Calculated properties

Task: estimate the PBEsol result for TaFeNiAl (F-43m).
Answer: bulk modulus 187 GPa

Q: What does HSE06+BSE give for scheelite WCaO₄ ([110]–[001] shear strain: +1.12%)?
A: The lowest direct exciton binding energy is 1.496 eV, the energy of the first bright exciton is 4.649 eV and the refractive index at λ = 589 nm from the Bethe–Salpeter equation is 2.018.
In experiments on unstrained WCaO4 (tetragonal, I41/a), the refractive index is 1.92 (anisotropic).

Task: estimate the r²SCAN+rVV10 result for Ti₃ZrS₈ (R3̄m, No. 166) (1.5 GPa).
Answer: V/N 19.8 Å³/atom

Q: What does PET-OMat-S (machine-learned potential) give for sinoite (Si₂N₂O) (uniaxially strained by -1.5% along [001], zero transverse strain)?
A: The E(ε) − E(0) is 2.705 meV atom⁻¹ and the tension-positive uniaxial stress is -4.747 GPa.

Task: estimate the PET-MAD-S 1.6 (machine-learned potential) result for Mg₃BeSeTe₃ (P3m1, No. 156).
Answer: stiffness matrix element C44 13.50 GPa, ν_VRH 0.320, longitudinal sound velocity v_l (polycrystalline) 4.045 km/s, speed of sound (shear waves, polycrystal) 2.082 km/s and θ_D from the mean sound velocity 226.0 K

Task: estimate the SevenNet-l3i5 (machine-learned potential) result for Eu2AgMg (Amm2) (remark: doubtful: it relaxed to a cell whose proportions differ from the given one's by over 8%).
Answer: wavenumber of the lowest-lying optical phonon at the Brillouin zone centre (negative if imaginary) 55.57 cm⁻¹

Task: estimate the r²SCAN result for HgLi₂GeTe₄ (I4̄2m, No. 121) (remark: doubtful).
Answer: average electron effective mass 0.12 m0

Q: What does PBEsol give for antifluorite Mg₂C (biaxially strained by +3% in the (001) plane, cell otherwise fixed) (remark: doubtful)?
A: The ε(0) is 19.5.

Q: What does r²SCAN give for IrInO4 (P21/c) (remark: without LO-TO splitting)?
A: The highest Γ-point phonon frequency is 705 cm⁻¹.

Task: estimate the SevenNet-l3i5 (machine-learned potential) result for TlYSe₂ (R3̄m, No. 166).
Answer: V/N 29.7 Å³/atom

Q: What does r²SCAN give for CuKS (Cmcm, No. 63)?
A: The V/N is 21.5 Å³/atom.

Q: What does vdW-DF2 give for Ag₂O₃ (Fdd2, No. 43) (uniaxial strain ∥ [001]: -1.5%)?
A: The V/N is 13.9 Å³/atom.
As measured, unstrained Ag2O3 (Fdd2) has a volume of 12.36 Å³/atom (diffraction).

Q: What does HSE06 give for Ga₄AsSb₃ (P3m1, No. 156)?
A: The calculated band gap is 0.00 eV.
Experimentally, GaAs0.25Sb0.75 (alloy, F-43m) has a band gap of 0.68 eV (polycrystal, 300 K, optical).

Task: estimate the LDA+U result for Mn₂DySi₂ (I4/mmm, No. 139) (remark: doubtful: the cell isn't fully relaxed).
Answer: magnetic moment 1.52 Bohr magnetons per atom
In experiments on Mn2DySi2 (I4/mmm), the saturation moment per atom is 1.31 μB (ThCr2Si2 type, powder, 4.2 K, at 20 kOe, Faraday method).

Q: What does rMS-RPBEl give for Y₃SbTe₂ (P3̄m1, No. 164)?
A: The E_form is -1.34 eV per atom.

Q: What does PBEsol give for SnGa₂ZnN₄ (I4̄, No. 82)?
A: The average electron effective mass is 0.09 m0.

Task: estimate the r²SCAN result for AlKS₂ (I4̄m2, No. 119).
Answer: wavenumber of the lowest-lying optical phonon at the Brillouin zone centre (negative if imaginary) 111.8 cm⁻¹, mean κ_lat (T = 300 K) 6.699 W/(m K), 300 K lattice thermal conductivity (LTC) transverse to the c axis 8.642 W/(m K), κ_L,c(300 K) 2.812 W/(m K) and κ_l,avg (300 K, no isotope scattering) 6.809 W/(m K)

Task: estimate the HSE06 result for MoNi5 (P-62m).
Answer: stiffness matrix element C33 427.1 GPa, stiffness matrix element C44 52.16 GPa, ν_VRH 0.361, longitudinal sound velocity v_l (polycrystalline) 5.918 km/s, speed of sound (shear waves, polycrystal) 2.761 km/s and θ_D from the mean sound velocity 414.9 K

Task: estimate the rev-vdW-DF2 result for SnCuAu₄ (Cmmm, No. 65).
Answer: calculated band gap 0.00 eV

Q: What does PBEsol+DMFT give for Ti₂CN (P6₃/mmc, No. 194)?
A: The largest long-lived d-shell local moment in the paramagnetic state is 0.072 μ_B, the highest instantaneous on-site magnetic moment of the d electrons is 1.469 μ_B and the quasiparticle mass enhancement is 1.119.

Task: estimate the LDA result for ThN (Fm3̄m, No. 225) (with the lattice vectors of ScN).
Answer: calculated band gap 0.00 eV

Q: What does r²SCAN give for MgMoO4 (Cmcm)?
A: The a-axis length is 5.739 Å, the lattice constant b is 8.615 Å, the unit-cell edge length c is 6.350 Å, the mass per unit volume is 3.898 g/cc and the mean nearest-neighbor separation is 1.811 Å.

Q: What does PET-MAD-S 1.6 (machine-learned potential) give for LiNaMoO4 (I-4)?
A: The V/N is 15.9 Å³/atom.

Task: estimate the MACE-MPA-0 (machine-learned potential) result for VMn₂O₄ (C2/m, No. 12) (remark: not the ground state; without LO-TO splitting).
Answer: highest Γ-point phonon frequency 652 cm⁻¹